- ZrNi2Zn (P63/mmc): r2SCAN resistivity at 300 K 20.4 μΩ cm
- CuYSi (P6_3/mmc): r2SCAN resistivity at 300 K 45.7 μΩ cm
- Cu2LiSi (Fm-3m): PBEsol resistivity at 300 K 5.2 μΩ cm
- Cu2SrSiAs (I4mm): r2SCAN resistivity at 300 K 17.8 μΩ cm
- fluorite-type LaH2 (Fm-3m): r2SCAN resistivity at 300 K 21.1 μΩ cm [lab value: resistivity 30 μΩ cm (295 K)]
- Ru3B4 (P6_3/mmc): r2SCAN resistivity at 300 K 6.2 μΩ cm
- NaCu2P2 (I4/mmm): PBEsol resistivity at 300 K 10.2 μΩ cm
- Ca3N (P-3m1): r2SCAN resistivity at 300 K 8.6 μΩ cm
- BeTiGe (P6_3/mmc): r2SCAN resistivity at 300 K 18.5 μΩ cm
- RhHgCd (Pmmm): PBEsol resistivity at 300 K 5.5 μΩ cm
- Rh2BaP2 (I4/mmm): r2SCAN resistivity at 300 K 36.4 μΩ cm
- HgBa (Pm-3m): PBEsol resistivity at 300 K 20.8 μΩ cm
- La3P2I (P-3m1): r2SCAN resistivity at 300 K 45.6 μΩ cm
- Be2CuRh (Fm-3m): r2SCAN resistivity at 300 K 7.5 μΩ cm
- δ-NbH2: PBEsol resistivity at 300 K 11.4 μΩ cm
- Co2CaB2 (I4/mmm): PBEsol resistivity at 300 K 22.1 μΩ cm
- RhSrSi (P4/nmm): r2SCAN resistivity at 300 K 20.1 μΩ cm
- PtK2C6Sb2 (P-3m1): r2SCAN resistivity at 300 K 24.0 μΩ cm
- cubic Laves phase Au2Na: PBEsol resistivity at 300 K 8.6 μΩ cm
- Ba2PtIrN2 (Pmmm): r2SCAN resistivity at 300 K 5.2 μΩ cm
- NbTiS2 (P-6m2): PBEsol resistivity at 300 K 15.8 μΩ cm
- Be2Pd2Y (I4/mmm): r2SCAN resistivity at 300 K 14.2 μΩ cm
- CaLa2Si2Te2 (P-3m1): r2SCAN resistivity at 300 K 53.7 μΩ cm
- AlScSi (Cmcm): r2SCAN resistivity at 300 K 16.5 μΩ cm